DFT results

gallium sesquioxide (Ia-3, No. 206), under an applied pressure of 3 GPa
functional: PBEsol
mean atomic volume: 9.9 Å3/atom
measured: Ga2O3 (C2/m) at ambient pressure: volume 10.44 Å³/atom (273 K, diffraction)

Sc2Mn3Fe (R-3m, No. 166)
functional: SevenNet-0 (machine-learned potential)
C44: 46.85 GPa
VRH Poisson's ratio: 0.368
polycrystalline P-wave velocity: 5.912 km/s
transverse sound velocity vt of the polycrystalline aggregate: 2.705 km/s
θD^el: 377.7 K

Ni2PbO4 (Fd-3m, No. 227)
functional: HSE12
magnetic moment: 0.57 μ_B/atom

stibnite (diantimony trisulfide), +2% [001] uniaxial strain, lateral dimensions fixed
functional: HSE06+D3
calculated E_gap: 1.90 eV
measured: unstrained Sb2S3 (Pnma): band gap 1.62 eV

tungsten(IV) sulfide (R-3m, No. 166)
functional: r2SCAN+rVV10
lowest optical-branch frequency at the BZ center (negative for an imaginary mode): 221.3 cm⁻¹

diarsenic triselenide (P-3m1, No. 164)
functional: r2SCAN-L
remark: doubtful: it includes the strain energy of another functional's geometry
heat of formation: -0.06 eV atom⁻¹
measured: As2Se3 (phase not stated): formation enthalpy -24.5 kcal/mol (298 K)

Ba2Au (Fm-3m, No. 225)
functional: r2SCAN+SOC
mean atomic volume: 41.2 Å3/atom

In4P2NSb (P3m1)
functional: LDA
heat of formation: 0.01 eV atom⁻¹

YCuAu4 (R3m, No. 160)
functional: r2SCAN-L
calculated E_gap: 0.00 eV

In8As7Sb (P-4m2, No. 115)
functional: PBEsol
bulk modulus K: 54 GPa

Ag2CuAsSe4 (I-4, No. 82)
functional: GAM
heat of formation: -0.06 eV atom⁻¹

Hg7S5SeTe (R3m, No. 160)
functional: PBEsol
calculated E_gap: 0.00 eV

delafossite PtCoO2, (0001)-plane biaxial strain: -1.2%
functional: r2SCAN
remark: doubtful: the average over energy may be far from the value at the Fermi level itself, and can even change the other way
density of states within about 0.2 eV of the Fermi energy: 0.123 states/eV per atom

SnSi3 (Imm2, No. 44), under uniaxial strain of -1.6% in the [001] direction
functional: r2SCAN+rVV10
calculated E_gap: 0.26 eV

Pt4Sn (I4/m, No. 87)
functional: r2SCAN
unit-cell parameter a: 6.288 angstrom
unit-cell parameter c: 4.088 angstrom
crystal density: 18.47 g cm⁻³
mean nearest-neighbor separation: 2.782 angstrom

KHBr2 (P63/mmc, No. 194)
functional: r2SCAN+D3(BJ)
εs: 7.4

Hf2MoFe (Fm-3m, No. 225)
functional: MACE-MPA-0 (machine-learned potential)
Hill-averaged shear modulus GH: 82.48 GPa
Hill-averaged Young's modulus: 213.5 GPa
C11: 319.1 GPa
C12: 99.99 GPa
C44: 68.13 GPa
VRH Poisson's ratio: 0.294

Sc2Ir (I4/mmm, No. 139)
functional: LDA
heat of formation: -0.69 eV atom⁻¹

Al5P4Sb (Imm2, No. 44)
functional: r2SCAN+D4
hole eff. mass (directional harmonic avg.): 0.347 m0

Li4AgCl5 (R3m), +2% uniaxial strain along [1-100], other dimensions held
functional: r2SCAN
mean nearest-neighbor separation: 2.389 angstrom
shortest Cl–neighbor distance in the first coordination shell: 2.367 angstrom
distance from chlorine to the furthest atom in its first coordination sphere: 2.602 angstrom

Pb3SSe2 (P-3m1, No. 164)
functional: PBEsol
C33: 80.15 GPa
C44: 49.06 GPa
VRH Poisson's ratio: 0.265
polycrystalline P-wave velocity: 3.449 km/s
transverse sound velocity vt of the polycrystalline aggregate: 1.950 km/s
θD^el: 214.0 K

Na2InAsI6 (R3, No. 146)
functional: DD-PBE0
calculated smallest valence-to-conduction band gap at the same k-point: 1.769 eV

CdHg3O4 (Pm-3m, No. 221)
functional: LDA
remark: doubtful: the cell and its end members may not have kept one structure
alloy formation enthalpy from the Fm-3m parent compounds CdO and HgO: -0.253 meV/atom

ZrTiTe4 (C2/m), +2.4% uniaxial strain along [100]
functional: rVV10
density of states within about 0.2 eV of the Fermi energy: 0.410 states/eV per atom
strain energy: 1.741 meV/atom
uniaxial tensile stress (negative in compression): 0.706 GPa

Ca2SnSe2S2 (Pbam, No. 55)
functional: HSE06
mean atomic volume: 24.5 Å3/atom

BiInO3 (Pmc21)
functional: LDA
remark: doubtful: it includes the strain energy of another functional's geometry
heat of formation: -1.66 eV atom⁻¹

BaLa2Hg3 (P4/mmm, No. 123), keeping the CaLa2Hg3 lattice
functional: r2SCAN
mean nearest-neighbor separation: 3.298 angstrom
⟨d⟩ from the Ba site to its 8 NNs: 3.484 angstrom

Ga2Al3P3As2 (Imm2, No. 44), under an applied pressure of 3 GPa
functional: r2SCAN
distance from aluminum to the furthest atom in its first coordination sphere: 2.419 angstrom
(V − V0)/V0: -3.305 %

MgCu2SiS2TeSe (P1)
functional: r2SCAN
mean electronic dielectric constant ε∞: 7.137
directionally averaged long-wavelength refractive index: 2.671

GdCuOSe (P4/nmm, No. 129)
functional: MACE-MPA-0 (machine-learned potential)
mean atomic volume: 17.2 Å3/atom

KPSSe2 (Immm, No. 71)
functional: TM
mean atomic volume: 27.2 Å3/atom

HfV2CN2 (I4mm, No. 107)
functional: PBEsol
lowest optical-branch frequency at the BZ center (negative for an imaginary mode): 139.9 cm⁻¹